- zinc oxide (ZnO) (space group F4̄3m), (001) biaxial strain, ε = +1.5%: GGA-PBEsol (remark: without LO-TO splitting) maximum zone-center phonon frequency (no LO-TO splitting) 385 cm-1; vs experiment: ZnO (P63mc): highest zone-centre phonon 552 cm⁻¹ (the silent B1 mode, at 10 K, by inelastic neutron scattering, on a single crystal)
- hcp cadmium (space group P6₃/mmc): GGA-PBEsol lowest ω_opt(Γ) (< 0 if imaginary) 39.89 cm-1
- copper indium sulfide (CuInS₂) (space group R3̄m): GGA-PBE mean atomic volume 23.5 Å3/atom; vs experiment: CuInS2 (I-42d): volume 21.04 Å³/atom (diffraction)
- NbAgCuAl (space group P4mm): r²SCAN calculated band gap 0.00 eV
- half-Heusler ScNiSb, +1% equibiaxial strain in (111), other strain components zero: AM05 (remark: doubtful: the gap is so narrow that the bands may be inverted) hole effective mass (harmonic mean over directions) 0.354 m_e
- PbHgO₂ (space group R3̄m): PBEsol+SOC calculated band gap 0.99 eV
- ZnCS₃ (space group R3̄c): GGA-PBEsol conduction-band effective mass 0.38 m_e
- RhNiAl₂ (space group P4/mmm): MACE-MPA-0 (machine-learned potential) (remark: without LO-TO splitting) maximum zone-center phonon frequency (no LO-TO splitting) 367 cm-1
- ScGaAl₂N₄ (space group P4̄2m), (001) biaxial strain, ε = +1.2%: GGA-PBEsol isotropic aggregate V_S 4.377 km s⁻¹, Debye characteristic temperature from elastic data 641.9 K
- B2 IrAl (space group Pm-3m), -1% biaxial strain in the (001) plane: PET-OMat-S (machine-learned potential) mean atomic volume 13.6 Å3/atom
- cubic aluminum arsenide, -3.6% axial strain in the [110] direction: LDA hole effective mass (harmonic mean over directions) 0.228 m_e
- Zr₂NbCN₂ (space group P3̄m1), using the Zr₂VCN₂ cell parameters: GGA-PBE calculated band gap 0.00 eV
- ordered Mg₀.₅Zn₀.₅O (space group P4/mmm), (001) biaxial strain, ε = -1.2%: GGA-PBEsol isotropic aggregate V_S 4.321 km s⁻¹, Debye characteristic temperature from elastic data 677.8 K
- hexagonal close-packed magnesium, (0001) biaxial strain, ε = +1%: PBE+D3 density of electronic states g(E) within roughly 0.2 eV on either side of the Fermi level 0.424 states/eV per atom, ħω_p (directional average) 7.678 eV, ab-plane unscreened plasma frequency 7.550 eV, Drude ħω_p (c-axis component) 7.927 eV, (ρλ)_avg over directions 9.613 10⁻¹⁶ Ω m², (ρλ)_ab 9.846 10⁻¹⁶ Ω m²
- Hf2TiCN2 (space group P-3m1), on the lattice of Hf2ZrCN2: GGA-PBEsol density of electronic states g(E) within roughly 0.2 eV on either side of the Fermi level 0.364 states/eV per atom, ħω_p (directional average) 5.614 eV, ab-plane unscreened plasma frequency 5.766 eV, Drude ħω_p (c-axis component) 5.295 eV, (ρλ)_avg over directions 9.925 10⁻¹⁶ Ω m², (ρλ)_ab 9.109 10⁻¹⁶ Ω m²
- rock-salt zirconium nitride: r²SCAN mean atomic volume 12.0 Å3/atom; vs experiment: volume 11.99 Å³/atom (diffraction)
- rock-salt strontium sulfide, -1% axial strain in the [001] direction: GGA-PBEsol hole effective mass (harmonic mean over directions) 0.499 m_e, G_VRH 35.13 GPa, polycrystalline Young's modulus (Hill) 86.90 GPa, ΔE vs. the undeformed cell 1.048 meV/atom, uniaxial stress σ (positive in tension) -1.253 GPa
- Co₂IrAl₃ (space group P3̄m1): LAK (remark: doubtful: it includes the strain energy of another functional's geometry) excess enthalpy over a mechanical mixture of Pm3̄m CoAl and Pm3̄m IrAl -13.15 meV/atom
- zinc-blende indium phosphide, +1% axial strain in the [111] direction: GW (G0W0@PBE) calculated minimum vertical band gap 1.127 eV; vs experiment: unstrained InP (F-43m): band gap 1.35 eV (300 K)
- w-boron arsenide: WC conduction-band effective mass 0.33 m_e
- B2AsSb (space group P-4m2), at 4 GPa: PBEsol+D3(BJ) mean atomic volume 14.8 Å3/atom
- KLaTe₂ (space group R3̄m): HSE06@PBE calculated minimum vertical band gap 2.823 eV
- TaMoC2 (space group P-3m1): PET-OMAD-S (machine-learned potential) incompressibility 320 GPa
- pyrite-type osmium diselenide: GGA-PBEsol (remark: without LO-TO splitting) maximum zone-center phonon frequency (no LO-TO splitting) 276 cm-1